As4Rh4SeTe3 in R3, #146 by HSE06 -> calculated minimum vertical band gap 1.538 eV, harmonic mean of the directional hole effective masses 0.262 m₀
BrFRb in I4/mmm, #139, fixed RbClF cell by PBEsol -> calculated minimum vertical band gap 2.678 eV
N3Rb in R-3m, #166 by GW (G0W0@HSE06) -> calculated minimum vertical band gap 7.412 eV
BrCN in Pmmn, #59, +0.8% isotropic strain within the (010) plane by rVV10 -> calculated minimum vertical band gap 4.542 eV
HfO6PtSr2 in Fm-3m, #225, P = 10 GPa by HSE06 -> calculated minimum vertical band gap 3.922 eV
C5FeO5 in C2/c, #15, P = 1.5 GPa by rVV10 -> calculated minimum vertical band gap 3.321 eV
C4H6 in C2/m, #12, -0.75% isotropic strain within the (001) plane by HISS -> calculated minimum vertical band gap 6.848 eV
CaY2ZrO6 in R3 by B1WC -> calculated minimum vertical band gap 6.206 eV
open-framework Si (Si24) in Cmcm, #63, +0.8% axial strain in the [001] direction by MS0 -> calculated minimum vertical band gap 1.145 eV [experimental value: unstrained Si (Cmcm): smallest direct gap 1.51 eV (single crystal, optical absorption)]
chalcopyrite ZnSnP2 in I-42d, +1% biaxial strain in the (110) plane by SG4 -> calculated minimum vertical band gap 0.735 eV [experimental value: unstrained ZnSnP2 (I-42d): band gap 1.62 eV]
HfO5SeZr in Pm, #6, -1.5% axial strain in the [010] direction by LDA -> calculated minimum vertical band gap 0.767 eV
C14H8S2 in P21/c by DD-RSH-CAM -> calculated minimum vertical band gap 4.557 eV
As2C2F12N2Te4 in P21/c, #14, P = 1 GPa by r²SCAN0 -> calculated minimum vertical band gap 2.940 eV
B2S2O9 in C2, at 1.5 GPa by PBEsol+D3(BJ) -> calculated minimum vertical band gap 7.853 eV
C14N2H6SeS in P1, #1, P = 1.5 GPa by ωB97X -> calculated minimum vertical band gap 6.724 eV
ferroselite (FeSe2) by HSE06 -> calculated minimum vertical band gap 2.207 eV
AsBiHgSe in R3m, #160 by HSE06 -> calculated minimum vertical band gap 0.884 eV
La2O6U in P-3m1, #164 by MS0 -> calculated minimum vertical band gap 2.254 eV
Ca2SnO4 in Pbam, +2% biaxial strain in the (100) plane by HSE06 -> calculated minimum vertical band gap 4.370 eV, energy relative to the unstrained structure 8.180 meV per atom, mean in-plane normal stress in the tension-positive convention 5.107 GPa [experimental value: unstrained Ca2SnO4 (Pbam): band gap 5.05 eV]
CdS in R3m, -3% uniaxial strain along [1-100] by HSE06 -> calculated minimum vertical band gap 2.126 eV, energy relative to the unstrained structure 3.999 meV per atom, stress along the uniaxial loading direction (positive for tension) -1.503 GPa [experimental value: unstrained CdS (P63mc): band gap 2.5 eV]
Ba2In2O5 in C2/m, #12 by HSE06 -> calculated minimum vertical band gap 3.249 eV, median of the energy distribution of optical transitions 9.524 eV [experimental value: Ba2In2O5 (Ima2): optical gap 2.94 eV (at an unstated temperature, by diffuse reflectance spectroscopy, on a polycrystal)]
perovskite KO3Ta, initially P4mm by WC -> calculated minimum vertical band gap 2.725 eV [experimental value: smallest direct gap 4.35 eV (single crystal, spectroscopic ellipsometry)]
Na2LiAsSe4 in I-4 by HSE06 -> calculated minimum vertical band gap 1.987 eV, harmonic mean of the directional hole effective masses 0.972 m₀, median of the energy distribution of optical transitions 6.352 eV
F6IK in R-3m, #166 by HSEsol -> calculated minimum vertical band gap 5.097 eV, median of the energy distribution of optical transitions 9.394 eV
As2Ba3Sb in P-62m, #189, -3.6% (10-10) biaxial strain, out-of-plane dimension fixed by HSE06 -> calculated minimum vertical band gap 1.064 eV, mean in-plane normal stress in the tension-positive convention -3.049 GPa
C12H14N4O6Zn in P-1, #2 by HSE06+D3(BJ) -> calculated minimum vertical band gap 4.100 eV
LiNbO3 in R3m, #160 by MN15 -> calculated minimum vertical band gap 7.112 eV [experimental value: LiNbO3 (R3c): smallest direct gap 3.9 eV (single crystal, 298 K, direct transition)]
AlLiO2 in P63/mmc, #194, P = 8 GPa by HSE06 -> calculated minimum vertical band gap 5.955 eV, harmonic mean of the directional hole effective masses 1.210 m₀
Na2SiMoN4 in I-4, +3% biaxial strain in the (001) plane by HISS -> calculated minimum vertical band gap 4.161 eV
ordered Cd0.6Hg0.4Te in Imm2, #44 by HSE12 -> calculated minimum vertical band gap 1.050 eV
Sr2PbB3P3O15 in C2, +3% uniaxial strain along [100], other dimensions held by HSEsol -> calculated minimum vertical band gap 6.615 eV
BaLuTe2Br in P4/mmm by WC -> calculated minimum vertical band gap 1.259 eV